First-principles data

HfSi4Ti2Zr in P-1, No. 2, substitutional In on the Si site (next to 1 Hf, 2 Si, 4 Ti and 2 Zr), sublattice concentration 1/16 by DFT-PBEsol -> substitution energy 1.98 eV
CSi7 in P-4m2, N substituting for C, 1 in 4 by LAK (remark: doubtful: it includes the strain energy of another functional's geometry) -> substitution energy -0.10 eV
Co(001) slab in Fm-3m, No. 225, 8.7 Å thick film by SevenNet-0 (machine-learned potential) -> surface energy 2.13 J/m²; vs measured: Co (Fm-3m): mean surface energy = 1.95 J/m² (solid at melting point)
CaO6SrTi2(100) slab in I-42m, No. 121, 10.8 Å thick film by DFT-PBEsol -> surface energy 1.01 J/m²
O8Ti3Zr in Pm, No. 6, neutral O-site vacancy (site 8 of 8), 24-site supercell, all Δμ = 0 relative to the elemental phases by DFT-PBEsol -> formation energy 5.31 eV
O2V, (100)-oriented film, approximately 9 Å thick, with S on the outermost O sites by DFT-PBE -> mean distance to the nearest neighbour 1.918 Å, height between the outermost atoms 9.925 Å, distance from a replaced site to the nearest atom of the rest of the film 2.263 Å
face-centered cubic Ag(001) slab, 10.1 Å thick film by WC -> density of states within about 0.2 eV of the Fermi level 0.255 states/eV per atom
CGe4SiSn4 in Imm2, No. 44 by PET-OMat-S (machine-learned potential) (remark: doubtful: the cell and its end members may not have kept one structure) -> energy of mixing from Si5CGe4 and Sn5CGe4 in the Imm2 structure 75.81 meV/atom
C2NbTi(11-20) slab in R-3m, No. 166, 4.6 Å thick film by MACE-MPA-0 (machine-learned potential) -> surface energy 3.12 J/m²
Mo2Si8TaW in Pmmm, No. 47, neutral O at an interstitial site, 24-site supercell, all Δμ = 0 relative to the elemental phases by DFT-PBEsol -> formation energy 0.41 eV
O2Sn(0001) slab in P3_121, No. 152, 10.4 Å thick film by DFT-PBEsol -> calculated smallest direct gap 1.729 eV; vs measured: bulk O2Sn (rutile, P42/mnm): band gap = 3.5 eV
N2OSi2 in Cmc2_1, No. 36 by DFT (LDA) (remark: doubtful: it includes the strain energy of another functional's geometry) -> formation energy -2.07 eV per atom; vs measured: formation enthalpy = -888 kJ/mol (powder, 298.15 K, Knudsen-cell mass spectrometry)
Al2GaIn2Sb5(100) slab in Imm2, No. 44, 6.8 Å thick film by DFT (LDA) -> calculated smallest direct gap 0.473 eV
monoclinic O2Zr in P2_1/c, No. 14 by DFT (LDA) (remark: doubtful: it includes the strain energy of another functional's geometry) -> formation energy -3.88 eV per atom; vs measured: formation enthalpy = -1100.6 kJ/mol, or -3.8023 eV/atom (baddeleyite)
Co2Fe3Ni3 in P-4m2, No. 115, substitutional Zn on the Ni site (site 1 of 3), Zn doping level: 16.7% by DFT-PBEsol -> density of states within about 0.4 eV of the Fermi level 0.861 states/eV per atom, spin polarisation near the Fermi level -51.72 %, net spin moment of the cell 25.19 μB, largest spin moment on one atom 2.652 μB
LuO4Ta(010) slab in Pc, No. 7, 10.2 Å thick film by DFT-PBE (remark: doubtful) -> distance between the film's outermost nuclei 10.03 Å